Simulation summary

Compound	Space group	Case	experiment	Theory	Remark	Result
Janus PtSSe	-	two-dimensional (2D) nanosheet, 2 layers	-	PBE+D3(BJ)	doubtful	E_vac − E_CBM 4.2 eV
rhombohedral LaGaO3	R-3c	(11-20) surface, 11.2 Å film	-	revPBE+D3(BJ)	-	E_vac − E_CBM 3.4 eV
LuTaO4 (lutetium tantalate)	I41/amd	-	-	HSE06@PBE	-	calculated energy gap 6.0 eV
ilmenite-type zinc metastannate (0001) surface	R-3	19.1 Å film	-	DFT (PBE)	-	mean nearest-neighbor separation 2.030 Å; slab thickness between the outermost nuclei 16.97 Å; minimum atomic pair distance r_min 1.913 Å
ordered W0.5Mo0.5Si2	-	(100) slab, about 8 Å thick ({001} on the underlying tetragonal axes)	-	DFT (PBEsol)	-	density of states within about 0.2 eV of the Fermi energy 0.556 states/eV per atom
HfZrNbN3 (110) surface	I4mm	8.9 Å film	-	DFT (PBE)	-	vacuum work function 2.5 eV
rock-salt rubidium bromide (001) surface	Fm-3m	17.0 Å film	bulk RbBr (Fm-3m): band gap 7.2 eV	LDA (VWN)	-	calculated E_g^dir 4.018 eV
In3As2Sb	P3m1	(11-20) surface, 6.6 Å film	-	DFT (PBE)	-	E_vac − E_CBM 4.3 eV
InAs (indium arsenide)	-	(10-10) slab, about 8 Å thick, with P for the outermost As	-	DFT (PBE)	-	E_vac − E_VBM 5.3 eV
Ba2WTeO8	I-4	-	-	SevenNet-0 (machine-learned potential)	-	v_t (polycrystal) 1.902 km s⁻¹; θ_D from elastic constants 243.6 K
In4AlSb5	R3m	-	-	PET-OMat-S (machine-learned potential)	-	arithmetic mean of the Voigt and Reuss shear moduli 17.91 GPa; Hill-averaged Young's modulus 46.90 GPa; elastic constant C11 68.85 GPa; elastic constant C12 29.98 GPa; elastic constant C13 23.68 GPa; elastic constant C33 76.71 GPa
La2Si3N4O3	P-421m	-	-	SCAN	-	calculated widest gap in the density of states around E_F 3.335 eV; calculated HOMO-LUMO gap 3.335 eV
CuAl3	P-3m1	-	-	PET-OMAD-S (machine-learned potential)	-	volume 15 Å³ per atom
CdGeN2 (cadmium germanium nitride)	P3m1	-	-	DFT (PBEsol)	-	enthalpy of formation 0.2 eV/atom
zinc-blende CdS	F-43m	(110) surface, 12.4 Å film	CdS (P63mc): electron affinity 4.5 eV (approximate value)	DFT (PBEsol)	-	E_vac − E_CBM 4.5 eV
SnPt2S2Te4	-	two-dimensional (2D) nanosheet	-	hybrid DFT (HSE06)	-	E_vac − E_CBM 4.1 eV
rutile nickel(II) fluoride	P42/mnm	point defect Au_Ni, 1 in 8	-	BLYP	not the ground state; doubtful: it includes the strain energy of another functional's geometry	substitution energy 3.7 eV
Cu2GeSe3 (copper germanium selenide)	Cc	(010) surface, 17.6 Å film	-	DFT (PBEsol)	-	surface energy σ 0.4 J/m²
Ga3PAsSb	Imm2	-	-	DFT (PBEsol)	doubtful: the gap is so narrow that the bands may be inverted	reciprocal of the direction-averaged inverse hole effective mass 0.064 mₑ
monoclinic zirconium dioxide	-	-	formation enthalpy -258.1 kcal/mol (monoclinic)	DFT (r2SCAN)	doubtful: it includes the strain energy of another functional's geometry	enthalpy of formation -3.8 eV/atom
Ge3Si3N8	P-6	neutral Si-on-Ge antisite, 28-atom cell	-	DFT (r2SCAN)	-	calculated widest gap in the density of states around E_F 3.821 eV; calculated HOMO-LUMO gap 3.821 eV
Ag	Fm-3m	(001) surface, 12.2 Å film	work function 4.64 eV (fcc, single crystal, (001) face)	DFT (PBEsol)	-	vacuum work function 4.4 eV
SrLaCuO4	I4mm	(100) surface, 7.6 Å film	-	DFT (r2SCAN)	-	vacuum work function 3.7 eV
ordered InBr0.5I0.5	Amm2	two-dimensional (2D) nanosheet, 3 layers	-	rev-vdW-DF2	doubtful	E_vac − E_VBM 4.8 eV
PaSb2 (protactinium diantimonide)	P4/nmm	(100) surface, 8.6 Å film	-	DFT (r2SCAN)	-	surface energy σ 1.0 J/m²
Sr2ZrTiO6	I4/m	(100) surface, 11.4 Å film	-	DFT (PBE)	-	E_vac − E_VBM 6.0 eV
ordered In0.5Ga0.5N (11-20) surface	R3m	10.2 Å film	In0.5Ga0.5N (alloy, wurtzite, P63mc): band gap 1.75 eV (film, 295 K, optical absorption)	DFT (PBEsol)	-	calculated energy gap 0.6 eV
ordered Mg0.6Zn0.4O	R-3m	neutral point defect V_Zn, 40-atom cell	-	DFT (PBEsol)	-	average outward breathing displacement of the defect's nearest neighbours 0.083 Å; maximum host-atom displacement Δr_max 0.100 Å
PtCoO2 delafossite (11-20) surface	-	4.2 Å film	-	r2SCAN+rVV10	-	vacuum work function 4.8 eV
L12 Fe3Ga (111) surface	-	6.3 Å film	-	DFT (PBE)	-	vacuum work function 4.7 eV
Sn4PbGe3Se8	-	two-dimensional (2D) nanosheet	-	HSEsol	doubtful: it includes the strain energy of another functional's geometry	alloy formation energy referenced to the corresponding SnGeSe2 and SnPbSe2 sheets -1.320 meV atom⁻¹
LiBe2PbGe	P4/nmm	As substituting for Ge, 1 in 6	-	DFT (PBE)	-	density of states within about 0.4 eV of the Fermi energy 0.199 states/eV per atom